{"compound": "black P", "space_group": "Cmce", "expt.": "band gap = 0.3 eV (black phosphorus, bulk)", "method": "HSE06", "calculated direct band gap [eV]": 0.40}
{"compound": "Mg2CdTe3", "space_group": "Cc", "method": "HSE06+D3", "calculated direct band gap [eV]": 2.87, "calculated electronic band gap Eg with SOC included [eV]": 2.58, "ρ [g/cm^3]": 4.63, "E_compound − E_competing phases [meV per atom]": 48}
{"compound": "calcite CaCO3", "space_group": "R-3c", "method": "r2SCAN", "calculated direct band gap [eV]": 5.91}
{"compound": "HfOS", "space_group": "P213", "method": "HSE06", "calculated direct band gap [eV]": 4.78, "calculated electronic band gap Eg with SOC included [eV]": 3.89}
{"compound": "Bi2Se2S", "space_group": "R-3m", "method": "HSE06", "calculated direct band gap [eV]": 0.66, "calculated electronic band gap Eg with SOC included [eV]": 0.09}
{"compound": "La4AuO4I3", "space_group": "Amm2", "method": "HSE06", "calculated direct band gap [eV]": 3.37}
{"compound": "BaDyFe4O7", "space_group": "P1", "method": "r²SCAN+U", "remark": "4f levels left out", "calculated direct band gap [eV]": 1.70}
{"compound": "InPS4", "space_group": "I-4", "expt.": "band gap = 3.44 eV", "method": "r²SCAN+rVV10", "calculated direct band gap [eV]": 2.90}
{"compound": "Sr2Cu2ZnO2S2", "space_group": "I4/mmm", "expt.": "band gap = 2.7 eV", "method": "HSE06", "calculated direct band gap [eV]": 2.37, "calculated electronic band gap Eg with SOC included [eV]": 2.27, "ρ [g/cm^3]": 5.39, "E_compound − E_competing phases [meV per atom]": 58}
{"compound": "Ba2(O2)F2", "space_group": "C2/m", "method": "HSE06", "calculated direct band gap [eV]": 5.06}
{"compound": "Bi16O16(BO2F)(SO3)7", "space_group": "P1", "system": "ISPIN = 1", "method": "HSE06", "calculated direct band gap [eV]": 3.80, "ρ [g/cm^3]": 7.51}
{"compound": "Gd3Mo6SbO24", "space_group": "P1", "method": "HSE06", "calculated direct band gap [eV]": 3.71, "calculated electronic band gap Eg with SOC included [eV]": 3.66}